Simulation summary

Within PET-OMat-S+D3(BJ) (machine-learned potential), elpasolite Cs2NaYCl6 is found to have a volume of 30.8 A^3/atom. In experiments on Cs2NaYCl6 (Fm-3m), the volume is 30.97 Å³/atom (diffraction).

cubic Li3Bi (Fm-3m) was studied in GW (G₀W₀@PBE), where its computed minimum direct band gap equals 1.761 eV.

Within PET-MAD-S 1.6 (machine-learned potential), Sc4BN5 (No. 12) (remark: without LO-TO splitting) is found to have an ω_max(Γ) of 686 cm-1.

A 2D form of TiSe2 was studied in GGA-PBEsol (remark: doubtful), where its average DOS within approximately ±0.2 eV of the Fermi level equals 0.305 states/eV per atom.

Th3P4-type Zr3N4 was studied in DFT-LDA, where its computed Eg equals 0.77 eV. In the lab, it shows a band gap of 1.6 eV (cubic (c-Zr3N4)).

Within MACE-MPA-0 (machine-learned potential), Ti2NbVN4 (No. 160) is found to have a volume of 9.7 A^3/atom.

Within GGA-PBEsol, HgZnAl6 (P4/mmm) (-2.4% biaxial strain in the (110) plane) is found to have an average DOS within approximately ±0.2 eV of the Fermi level of 0.370 states/eV per atom and a mean in-plane stress σ∥ (positive = tensile) of -2.696 GPa.

Within DFT-LDA, cubic perovskite RbMgF3 (No. 221) is found to have a computed Eg of 7.44 eV.

Within MACE-MPA-0 (machine-learned potential), Ta2AsP (No. 44) ((001) in-plane biaxial strain of -2%) is found to have an E(ε) − E(0) of 16.52 meV/atom and a mean in-plane stress σ∥ (positive = tensile) of -8.120 GPa.

Within PBE+D3(BJ), cubic RbCaBr3 (remark: without LO-TO splitting) is found to have an ω_max(Γ) of 214 cm-1.

Within SevenNet-0+D3(BJ) (machine-learned potential), NaLiS2 (P3m1) is found to have a formation energy from the elements of -1.01 eV atom⁻¹.

Pb3Si7 (No. 160) was studied in revTPSS, where its average DOS within approximately ±0.2 eV of the Fermi level equals 0.086 states/eV per atom.

Within MACE-MPA-0 (machine-learned potential), In2GaAlS6 (R3) is found to have a volume of 20.4 A^3/atom.

Within r2SCAN+rVV10, GeC (No. 160) is found to have a volume of 12.0 A^3/atom.

Ga3PAs2 (No. 25) was studied in HSE06@PBE, where its computed minimum direct band gap equals 1.738 eV.

BiGa4AlN6 (P3m1) was studied in GGA-PBE, where its density ρ equals 6.449 g/cc, its average nearest-neighbor distance ⟨dNN⟩ equals 1.989 Å, its lattice parameter a equals 3.263 Å, its length of lattice vector c equals 16.72 Å and its avg. NN distance at the Bi site (4 neighbors) equals 2.369 Å.

KAuSeO6 (P312) (at 12 GPa) was studied in GGA-PBE, where its density ρ equals 5.863 g/cc and its average nearest-neighbor distance ⟨dNN⟩ equals 1.904 Å.

SrHfCu10 (No. 191) ((10-10) in-plane biaxial strain of -0.75%) was studied in GGA-PBEsol (remark: doubtful), where its (10-10) out-of-plane strain equals 0.770 %.

Within rev-vdW-DF2, a 2D form of SnGeS2 (at the lattice parameters of SnGeSe2) is found to have an EA of 3.91 eV.

Mo2S3Se (No. 156) was studied in PBE+D3(BJ), where its formation energy from the elements equals -0.92 eV atom⁻¹.

Mo5Ag2 (No. 69) ((001) in-plane biaxial strain of -0.75%) was studied in GGA-PBEsol, where its average DOS within approximately ±0.2 eV of the Fermi level equals 0.675 states/eV per atom, its E(ε) − E(0) equals 2.655 meV/atom and its mean in-plane stress σ∥ (positive = tensile) equals -3.453 GPa.

Within GGA-PBE, baddeleyite-type NbNO (No. 14) (-1.5% strain applied along the [001] axis) is found to have a lattice parameter a of 5.009 Å, a unit-cell parameter b of 5.068 Å, a length of lattice vector c of 5.134 Å, a density ρ of 6.357 g/cc, an average nearest-neighbor distance ⟨dNN⟩ of 2.011 Å and a shortest Nb–X distance (X in the first shell) of 1.992 Å. When NbNO (P21/c) is measured, a = 4.97, b = 5.033, c = 5.193 Å (298 K, X-ray diffraction, on the paper's own axes).

Within GGA-PBEsol, ilmenite MgTiO3 (at a pressure of 2.5 GPa) is found to have a volume of 10.1 A^3/atom. In the lab, MgTiO3 (R-3) at ambient pressure shows a volume of 10.25 Å³/atom (diffraction).

Within GGA-PBEsol, Sr4RuIrO8 (C2/m) is found to have a shortest Ru–X distance (X in the first shell) of 1.928 Å and a first-shell Ru bond distance (max.) of 2.052 Å.

Within PET-OMAD-S (machine-learned potential), fluorite-type PtAl2 (Fm-3m) (+1% biaxial strain in the (001) plane) (remark: without LO-TO splitting) is found to have an ω_max(Γ) of 302 cm-1.

Within DFT-LDA, Ca2Pb3SnSb2 (No. 115) ([110], [001] shear strain component = +1.5%) is found to have an average DOS within approximately ±0.2 eV of the Fermi level of 0.555 states/eV per atom.

Within PET-MAD-S 1.6 (machine-learned potential), 10H-ZnS (P63mc) (+4.5% uniaxial strain along [0001]) is found to have an E(ε) − E(0) of 14.01 meV/atom and a uniaxial normal stress (compression negative) of 5.210 GPa.

Ni2In3Al (No. 65) was studied in PET-OMat-S (machine-learned potential), where its formation energy from the elements equals -0.17 eV atom⁻¹.

Within GGA-PBE, Fe2CoGa (No. 123) is found to have an average DOS within approximately ±0.2 eV of the Fermi level of 0.735 states/eV per atom, a mean Fermi velocity ⟨vF⟩ of 2.315 10⁵ m/s, an electron spin polarization in an energy window around EF of -75.02 %, a Voigt–Reuss–Hill shear modulus of 63.17 GPa, an E_Hill of 169.4 GPa and a single-crystal elastic constant C11 of 212.5 GPa.

Al4P3Sb (No. 38) was studied in GGA-PBEsol, where its computed Eg equals 0.34 eV.

Within PBE+D3(BJ), Mo2Se3Te (No. 44) is found to have a harmonic average of the effective mass of holes over crystal directions of 1.141 m0.

Within GGA-PBE, Sc5AlN6 (No. 12) is found to have a lattice parameter a of 9.945 Å, a unit-cell parameter b of 4.481 Å, a length of lattice vector c of 6.293 Å, a density ρ of 4.190 g/cc, an average nearest-neighbor distance ⟨dNN⟩ of 2.189 Å and a lattice parameter β (conventional cell) of 108.4 °.